Simulation summary

Crystal	Space group	System	Functional	Remark	Result	measured
(10-10)-oriented GdCuIn surface	#189	6.4 Å thick film	r²SCAN	-	computed band gap 0.00 eV	-
CaNiSiGe2	I4mm	(100) surface, 8.4 Å film	HSE06	-	density of states within about 0.2 eV of the Fermi level 0.319 states/eV per atom	-
GaAl5As4Sb2	#3	magnesium substituting for aluminum (MgAl) (site 1 of 3), 1 out of 10	PET-OMAD-S (machine-learned potential)	-	substitution energy 0.33 eV	-
Pd4AuIn3	#123	-	r²SCAN+SOC	-	density of states within about 0.4 eV of the Fermi level 0.353 states/eV per atom	-
GaTaO4	#109	-	PBEsol	-	computed widest gap near the Fermi level 2.352 eV; computed gap between filled and empty levels 2.352 eV	GaTaO4 (P2/c): band gap = 4.61 eV (powder, diffuse reflectance)
GaSBr	Pmn21	sheet, 2 layers	r²SCAN+D3(BJ)	-	mean distance to the nearest neighbour 2.284 Å; height between the outermost atoms 13.76 Å; mean spacing of the layers 7.940 Å	-
A15 V3Ni	-	-	r²SCAN	-	density of states within about 0.4 eV of the Fermi level 1.267 states/eV per atom; shear modulus (Hill average) 104.5 GPa; Young's modulus (Hill average) 269.8 GPa; elastic constant C11 403.9 GPa; elastic constant C12 121.1 GPa; elastic constant C44 85.20 GPa	-
(100)-oriented trirutile NiSb2O6 surface	-	9.3 Å thick film	HSE06	-	largest spin moment on one atom 1.757 μB	-
BaLa2MnS5	#140	lutetium substituting for lanthanum (LuLa), 1 out of 8	r²SCAN	not the ground state	net spin moment of the cell 20 μB; largest spin moment on one atom 4.130 μB	-
HfZr2C3	I4/mmm	(110) surface, 9.3 Å film	LDA	-	work function 4.28 eV	-
ZnAl2Se4	#121	magnesium substituting for aluminum (MgAl), 1 out of 10	PET-OMat-S (machine-learned potential)	-	substitution energy 0.18 eV	-
kesterite-type Cu2ZnGeS4	-	gallium substituting for germanium (GaGe), 1 out of 4	HSE06	-	computed widest gap near the Fermi level 1.905 eV; computed gap between filled and empty levels 0.000 eV	undoped Cu2ZnGeS4 (I-4): band gap = 2.11 eV (10 K, optical transmission)
Ga3N2P	#36	-	r²SCAN+D4	-	computed smallest direct gap 2.359 eV	-
cubic spinel Ge3N4	-	rhenium substituting for germanium (ReGe) (6-fold site), 1 out of 12	PBEsol	doubtful: the moment doesn't fit the electron count, so bands are partly filled on this k-mesh	net spin moment of the cell 2.291 μB; largest spin moment on one atom 1.161 μB	-
(001)-oriented AgBS2 surface	#15	11.6 Å thick film	HSE06	-	electron affinity 3.46 eV	-
Ta2Co	#140	magnesium substituting for cobalt (MgCo), 1 out of 8	PET-OMat-S (machine-learned potential)	-	substitution energy 3.07 eV	-